With LAK, we obtain for InSb₂Se₄Br (No. 12) a length of lattice vector a of 21.763 Å, a b-axis lattice constant of 4.089 Å, a unit cell dimension c of 12.514 Å and a β of 118.44 deg. In experiments on InSb2Se4Br (C2/m), a = 20.772, b = 4.002, c = 11.939 Å (293 K, X-ray diffraction, on the paper's own axes).
Calculations on Co₂Al₅ (No. 194) with OFR2 yield a length of lattice vector a of 7.604 Å and a unit cell dimension c of 7.508 Å. Experiment gives it a = 7.656, c = 7.593 Å.
With BLYP, we obtain for monoclinic bismuth manganite (No. 15) a length of lattice vector a of 9.930 Å, a b-axis lattice constant of 5.819 Å, a unit cell dimension c of 10.179 Å and a β of 112.92 deg. As measured, BiMnO3 (C2/c) has a = 9.569, b = 5.602, c = 9.879 Å (single crystal, 4.8 K, single-crystal X-ray diffraction, on the paper's own axes).
Calculations on Ru2Ge3 (P-4c2) with PBEsol yield a length of lattice vector a of 5.712 Å and a unit cell dimension c of 9.230 Å. Measurements on it find a = 5.709 Å (tetragonal Ru2Si3 type, x-ray diffraction).
With vdW-DF2, we obtain for spinel-type potassium tetracyanozincate a length of lattice vector a of 12.636 Å. As measured, it has a = 12.565 Å (spinel).
Calculations on Tl₂Hg₃Te₄ (No. 15) with AM05 yield a length of lattice vector a of 12.823 Å, a b-axis lattice constant of 7.402 Å, a unit cell dimension c of 13.921 Å and a β of 118.36 deg.
With r2SCAN+D4, we obtain for A15 vanadium-gallium a length of lattice vector a of 4.800 Å. In the lab, it shows a = 4.82 Å (powder).
With r2SCAN, we obtain for BaTi₄O₉ (barium tetratitanate) (No. 59) a length of lattice vector a of 3.786 Å, a b-axis lattice constant of 14.571 Å and a unit cell dimension c of 6.323 Å. As measured, it has a = 3.797, b = 14.532, c = 6.294 Å (X-ray powder diffraction, on the paper's own axes).
With r2SCAN, we obtain for Hf2InC MAX phase (P63/mmc) a length of lattice vector a of 3.314 Å and a unit cell dimension c of 14.784 Å. When it is measured, a = 3.31 Å (powder, X-ray diffraction).
With revTPSS, we obtain for BaCuTeF (No. 129) a length of lattice vector a of 4.396 Å and a unit cell dimension c of 9.295 Å. In experiments on it, a = 4.43, c = 9.371 Å (cell quoted from ICSD entry 245624).
Calculations on villiaumite (sodium fluoride) with LDA yield a length of lattice vector a of 4.502 Å. Measurements on it find a = 4.62 Å (298 K).
Calculations on CsGdHgSe3 (Cmcm) with B3LYP yield a length of lattice vector a of 4.419 Å, a b-axis lattice constant of 16.578 Å and a unit cell dimension c of 11.440 Å. In the lab, CsGdHgSe3 (Cmcm) shows a = 4.276, b = 15.877, c = 11.114 Å (153 K, diffraction, on the paper's own axes).
With HSE06+D3, we obtain for Rh₂Si (No. 62) a length of lattice vector a of 5.258 Å, a b-axis lattice constant of 3.879 Å and a unit cell dimension c of 7.319 Å. In the lab, Rh2Si (Pnma) shows a = 5.41, b = 3.93, c = 7.38 Å (X-ray diffraction, on the paper's own axes).
With r2SCAN+rVV10, we obtain for Bi12GeO20 (I23) a length of lattice vector a of 10.113 Å. When it is measured, a = 10.146 Å (body-centred cubic).
Calculations on RuIn₃ (No. 136) with vdW-DF3-opt2 yield a length of lattice vector a of 7.032 Å and a unit cell dimension c of 7.291 Å. When RuIn3 (P42/mnm) is measured, a = 6.995, c = 7.236 Å (powder X-ray diffraction).
With PBE0, we obtain for calcite-type gallium borate (No. 167) a length of lattice vector a of 4.567 Å and a unit cell dimension c of 14.230 Å. In the lab, it shows a = 4.566, c = 14.176 Å (single crystal, 100 K, single-crystal X-ray diffraction).
With r2SCANh, we obtain for Eu₉MgB₂₀O₄₁S₂ (No. 176) a length of lattice vector a of 8.252 Å and a unit cell dimension c of 24.975 Å.
Calculations on GdIn₃ (No. 221) with PBE0 yield a length of lattice vector a of 4.641 Å. When it is measured, a = 4.606 Å (powder, 297 K, X-ray diffraction).
Calculations on Eu₂O₂(SO₄) (europium oxysulfate) (No. 15) with PBE0 yield a length of lattice vector a of 13.820 Å, a b-axis lattice constant of 4.178 Å, a unit cell dimension c of 8.110 Å and a β of 107.45 deg.
Calculations on AlVTe₂O₈ (No. 14) with PBEsol yield a length of lattice vector a of 7.844 Å, a b-axis lattice constant of 4.829 Å, a unit cell dimension c of 17.529 Å and a β of 113.02 deg. In the lab, AlVTe2O8 (P21/c) shows a = 7.935 Å (298 K, X-ray diffraction, on the paper's own axes).
With revPBE, we obtain for GdAgGe (No. 189) a length of lattice vector a of 7.295 Å and a unit cell dimension c of 4.294 Å. When GdAgGe (P-62m) is measured, a = 7.165, c = 4.234 Å (diffraction).
With HSEsol, we obtain for BaGa₂Ge₂O₈ (No. 14) a length of lattice vector a of 8.714 Å, a b-axis lattice constant of 9.875 Å, a unit cell dimension c of 9.336 Å and a β of 90.38 deg.
With PBE0, we obtain for Rb2Zn3(SeO3)4 (P21/c) a length of lattice vector a of 14.174 Å, a b-axis lattice constant of 7.250 Å, a unit cell dimension c of 15.056 Å and a β of 95.13 deg.
Calculations on B2 IrAl (No. 221) with PBEsol yield a length of lattice vector a of 2.989 Å. Measurements on IrAl (Pm-3m) find a = 2.977 Å (B2).
With r2SCAN+D4, we obtain for wolframite indium tantalate (No. 13) a length of lattice vector a of 4.835 Å, a b-axis lattice constant of 5.785 Å, a unit cell dimension c of 5.158 Å and a β of 91.30 deg. In experiments on InTaO4 (P2/c), a = 4.826, b = 5.775, c = 5.155 Å (wolframite, powder XRD, on the paper's own axes).
With revPBE+D3, we obtain for InCl₃ (indium(III) chloride) (No. 12) a length of lattice vector a of 6.439 Å, a b-axis lattice constant of 11.142 Å, a unit cell dimension c of 6.283 Å and a β of 109.63 deg. When InCl3 (C2/m) is measured, a = 6.415, b = 11.09, c = 6.292 Å (229.99 K, X-ray diffraction, on the paper's own axes).
Calculations on bixbyite indium oxide (No. 206) with revTPSS yield a length of lattice vector a of 10.202 Å. As measured, it has a = 10.117 Å (C-rare earth, 298 K).
With optB86b-vdW, we obtain for dolomite calcium magnesium carbonate (No. 148) a length of lattice vector a of 4.828 Å and a unit cell dimension c of 15.898 Å. When it is measured, a = 4.804, c = 16.006 Å (dolomite, single crystal, natural, Ca1.001Mg0.986Fe0.010Mn0.002).
With revPBE, we obtain for iron pyrite (FeS₂) a length of lattice vector a of 5.434 Å. Experiment gives it a = 5.417 Å (pyrite).
Calculations on Li₂CdGeS₄ (No. 31) with optB88-vdW yield a length of lattice vector a of 7.812 Å, a b-axis lattice constant of 6.825 Å and a unit cell dimension c of 6.425 Å. In the lab, it shows a = 7.737, b = 6.85, c = 6.369 Å (single crystal, 295 K, single-crystal X-ray diffraction, on the paper's own axes).
Calculations on B20 cobalt monosilicide with r2SCAN-L yield a length of lattice vector a of 4.406 Å. When it is measured, a = 4.447 Å (FeSi type (B20), X-ray diffraction).
With PBE+D3, we obtain for type-II clathrate Na₃Si₁₇ a length of lattice vector a of 14.633 Å. In the lab, it shows a = 14.712 Å (clathrate-II, 300 K, synchrotron powder XRD).